VGeAs in I4mm
functional: HSE06 hybrid DFT
remark: doubtful: the run may have ended in a false, metastable or unconverged electronic or spin state
formation energy: -0.22 eV atom⁻¹

CaNiZnSi$_2$ in I$\bar{4}$m2
functional: DFT-LDA
formation energy: -0.55 eV atom⁻¹

BaNiIn in P$\bar{6}$m2
functional: HSE06 hybrid DFT
remark: doubtful: it includes the strain energy of another functional's geometry
formation energy: -0.13 eV atom⁻¹

Mg4Pt2GaGe in P-6m2
functional: BLYP
remark: doubtful: it includes the strain energy of another functional's geometry
formation energy: -0.65 eV atom⁻¹

Fe$_6$ZnGe in P4/mmm
functional: r2SCAN+rVV10
formation energy: -0.05 eV atom⁻¹

Bi2AsS2 in C2/m
functional: PBEsol+SOC
remark: doubtful: it includes the strain energy of another functional's geometry
formation energy: -0.17 eV atom⁻¹

PdNi$_2$AgSn$_2$ in Cmmm
functional: AM05
formation energy: -0.16 eV atom⁻¹

Pt3AuZn4 in P4/mmm
functional: DFT-LDA
formation energy: -0.49 eV atom⁻¹

Be$_3$Cd$_2$Zn$_2$S$_7$ in R3m
functional: PET-OMAD-S (machine-learned potential)
formation energy: -0.80 eV atom⁻¹

Hf$_2$ZrTiS$_4$Se$_4$ in C2/m
functional: HSE06+D3(BJ)
formation energy: -1.62 eV atom⁻¹

copper gallium disulfide (CuGaS$_2$) in Cc
functional: r2SCAN meta-GGA
formation energy: -0.72 eV atom⁻¹

SrAgPdGe2 in I-4m2
functional: r2SCAN meta-GGA
formation energy: -0.52 eV atom⁻¹

Y$_3$C in R$\bar{3}$m
functional: OFR2
formation energy: -0.27 eV atom⁻¹

Mn$_3$Ir in Pm$\bar{3}$m
functional: r2SCAN meta-GGA
formation energy: -0.08 eV atom⁻¹

orthorhombic ZrTaNiSi₃ in #38
functional: r2SCAN meta-GGA
formation energy: -0.47 eV atom⁻¹

Sc2InC in R-3m
functional: HSE06 hybrid DFT
formation energy: -0.70 eV atom⁻¹

scheelite-type BaWO4 in I41/a
functional: DFT-LDA
formation energy: -2.98 eV atom⁻¹
measured: formation enthalpy = -1703 kJ/mol (298 K)

CuAg3Ge2S4Te2 in P1
functional: DFT (PBEsol)
formation energy: -0.19 eV atom⁻¹

chalcostibite copper antimony disulphide
functional: BEEF-vdW
formation energy: -0.30 eV atom⁻¹
measured: formation enthalpy = -126.9 kJ/mol (powder, 298 K, EMF with a Cu+ solid electrolyte)

LaY$_2$Ga in P4/mmm
functional: DFT (PBEsol)
formation energy: -0.32 eV atom⁻¹

Sc$_2$CuSi$_2$ in P4/mbm
functional: r2SCAN meta-GGA
formation energy: -0.71 eV atom⁻¹

LaLuSe$_3$ in Pnma
functional: r2SCAN+SOC
remark: doubtful: it includes the strain energy of another functional's geometry
formation energy: -2.23 eV atom⁻¹

orthorhombic Rh<sub>4</sub>SrBaGe<sub>2</sub>As<sub>2</sub> in Amm2
functional: DFT-LDA
remark: doubtful: it includes the strain energy of another functional's geometry
formation energy: -0.78 eV atom⁻¹

Pt5Ag in P4/mmm
functional: HSE06 hybrid DFT
formation energy: 0.00 eV atom⁻¹

CaMg$_3$Rh$_4$N$_4$ in I4/mmm
functional: HSE06 hybrid DFT
formation energy: -0.34 eV atom⁻¹

TaV$_3$ in Fm$\bar{3}$m
functional: DFT (PBEsol)
formation energy: 0.05 eV atom⁻¹

P$_2$O$_2$Se in I4/mmm
functional: r2SCAN meta-GGA
formation energy: -0.14 eV atom⁻¹

In$_2$SnGeS$_4$ in P2/m
functional: HSE06 hybrid DFT
formation energy: -0.29 eV atom⁻¹

Ni$_2$PdInSn$_2$ in Imma
functional: PET-OMat-S (machine-learned potential)
formation energy: -0.31 eV atom⁻¹

ordered Zr$_{1.5}$Ti$_{0.5}$Pd in Amm2
functional: DFT-LDA
remark: doubtful: it includes the strain energy of another functional's geometry
formation energy: -0.45 eV atom⁻¹

Ir7Ga in Fm-3m
functional: r2SCAN+SOC
formation energy: -0.08 eV atom⁻¹

orthorhombic RuPtTi<sub>2</sub>Si<sub>2</sub> in Pmn2<sub>1</sub>
functional: LAK
remark: doubtful: it includes the strain energy of another functional's geometry
formation energy: -0.94 eV atom⁻¹